Simulation summary

* CuAu6 (P4/mmm): DFT-r2SCAN electron occupation of the 3d subshell per copper atom 9.8, centre of gravity of the occupied Cu 3d states with respect to the Fermi energy -2.34 eV, electron occupation of the 5d subshell per gold atom 9.8, centre of gravity of the occupied Au 5d states with respect to the Fermi energy -4.21 eV
* HfIr7 (Fm-3m): DFT-r2SCAN modulus of rigidity (G) 209 GPa, Young modulus 519 GPa, ν 0.24, mass density 21.5 g/cm^3, hydrostatic bulk modulus 335 GPa, Ranganathan–Ostoja-Starzewski anisotropy index 0.31
* NaCrSnSe4 (Pm, monoclinic): r²SCAN+rVV10 maximum spin moment within an atomic sphere 2.91 Bohr magnetons
* YNiAu (C2/m, monoclinic): DFT-r2SCAN Y 4d projected DOS at the Fermi level (states/eV per Y atom) 0.78, Ni 3d projected DOS at the Fermi level (states/eV per Ni atom) 0.68, Au 5d projected DOS at the Fermi level (states/eV per Au atom) 0.069
* Ba2ZnZrSe5 (Cmc2_1, orthorhombic): DFT-HSE06 calculated bandgap energy 1.3 eV
* LaPd2P (Cmcm, orthorhombic): DFT-r2SCAN heat of formation -1.0 eV/atom
* LaHfPd2 (P4/mmm, tetragonal): DFT-r2SCAN colour parameter L* 74, a* 2, CIELAB b* 6, chroma (C*_ab) 6
* Ca2PdIn3 (Pmm2, orthorhombic): DFT-r2SCAN bare Drude plasma energy 5.18 eV, unscreened plasma energy (minimum over polarisation directions) 3.84 eV, lowest plasmon excitation energy 10.89 eV, plasmonic quality factor −ε_1/ε_2 at 633 nm 0.29, fraction of incident sunlight absorbed by an opaque specimen 37 %, daylight transmittance of a 10 nm film 28 %
* Ca2MgZn5 (Cmcm, orthorhombic): DFT-r2SCAN electron occupation of the 3d subshell per zinc atom 10, centre of gravity of the occupied Zn 3d states with respect to the Fermi energy -7.39 eV
* Cs2CuScI6 (Fm-3m, cubic): r²SCAN+rVV10 electron DOS effective mass 1.2 m0, conduction-band effective DOS at 300 K 3.3e+19 cm^-3, energy offset of the second conduction band from the first 0.04 eV, m_h* 0.97 m0, hole density-of-states effective mass 6.9 m0, N_v at 300 K 4.6e+20 cm^-3
* Ta4W3Mo (Pmmm): DFT-r2SCAN colour parameter L* 75, a* 4, CIELAB b* 0.00, chroma (C*_ab) 4
* MnRuGe (P-62m): DFT-r2SCAN saturation magnetisation μ_0M_s 1.13 T, spin polarization of the density of states at the Fermi level 48 %
* Sb2Te3 (P-3m1, trigonal): r²SCAN+rVV10 modulus of rigidity (G) 16.1 GPa, Young modulus 40.9 GPa, ν 0.27, mass density 6.23 g/cm^3, hydrostatic bulk modulus 28.7 GPa, Ranganathan–Ostoja-Starzewski anisotropy index 0.81 [experimental value: Sb2Te3 (R-3m): shear modulus = 18 GPa (polycrystal, 300 K, resonant ultrasound), Young's modulus = 45 GPa (polycrystal, 300 K, resonant ultrasound), density = 6.49 g/cm³; Sb2Te3 (alpha, rhombohedral, R-3m): bulk modulus = 36.1 GPa (powder, equation of state from earlier experiments)]
* Be2PtBr8 (C2/m, monoclinic): r²SCAN+rVV10 heat of formation -0.7 eV/atom
* SrCaGa3 (Cmcm, orthorhombic): DFT-r2SCAN compression modulus 45 GPa
* CsKHgBr4 (P2_1/m, monoclinic): DFT-HSE06 calculated bandgap energy 3.5 eV